Computed values

At the DD-r2SCANH with spin-orbit coupling level, TlOBr (space group R3̄m) shows a DD-r²SCANH E_g(min. direct) − E_g(fundamental) of 0.02 eV. At the r²SCAN level, thorium manganese cobalt silicide (Th₃Mn₂Co₂Si₄) (space group I4mm) shows a V/N of 18 Å3/atom. According to the learned potential PET-MAD, at its own relaxed structure and not DFT's, Sc2Pt6Al7 (space group R-3) has a MLIP-relaxed volume of 17.09 Å3/atom, a formation energy ΔE_f with structures relaxed and evaluated by a machine-learned interatomic potential of -1.095 eV atom⁻¹ and a MLIP energy above competing phases (MLIP-relaxed structures) of 67 meV/atom. According to r²SCAN, KPdCrF6 (space group R3) has a V/N of 15 Å3/atom. According to r2SCANh, lithium zinc oxide (Li₂ZnO₂) (space group P2/m) has a V/N of 9 Å3/atom. At the an independent-particle absorption spectrum (r2SCAN, shifted to HSE06's gap) level, europium(II) sulfate (space group I4₁/a) (gap: HSE06, wavelength: 589, thickness: 500) shows an Abbe's number of 41.9. According to r2SCANh, KBeNbO4 (space group P63) has a heat of formation of -2.7 eV atom⁻¹. According to r2SCAN+rVV10, strontium perchlorate (space group C2/c) has a V/N of 12 Å3/atom. As measured, Sr(ClO4)2 (Pbca) has a volume of 14.79 Å³/atom (298 K, diffraction). According to r²SCAN, potassium plumbate (space group Cmc2₁) has a V/N of 19 Å3/atom. Measurements on K2PbO3 (P63/mcm) find a volume of 15.87 Å³/atom (diffraction). According to r2SCAN+U, sodium iron oxide (Na₃Fe₂O₅) (space group P1) has a highest magnetic moment on any atom of 3.89 Bohr magnetons, a magnetization of 0.00 T and a min(E_non-FM) − E_FM of -34 meV per magnetic atom. At the r2SCAN+D4 level, cadmium hydroxide (space group Cmc2₁) shows a mass density of 5.07 g/cm³ and a formation energy ΔE_cp relative to the most competing phases of 26 meV/atom. Measurements on Cd(OH)2 (phase not stated) find a density of 4.79 g/cm³ (288 K, listed as trigonal or amorphous). According to r²SCAN, lutetium iridium telluride (Lu₇Ir₂Te₂) (space group Imm2) has a heat of formation of -1.0 eV atom⁻¹. According to r²SCAN, uranium rhenium boride (URe₃B₂) (space group P6/mmm) has a V/N of 14 Å3/atom. According to r²SCAN, K₃Nb₃O₆(BO₃)₂ (space group P6̄2m) has a magnetic moment of 0.0 μ_B/atom. According to r²SCAN, Mg3Fe2H14 (space group P-3) has a magnetic moment of 0.0 μ_B/atom. According to r2SCAN+rVV10, Ta₂NS₂ (space group P3̄m1) has a magnetic moment of 0.0 μ_B/atom.